La21Fe8Sn7C12 (Fm-3m): theory against experiment

Volume: calculated: DFT-r2SCAN 23.62 Å³/atom | measured: 23.84 Å³/atom (293 K, diffraction)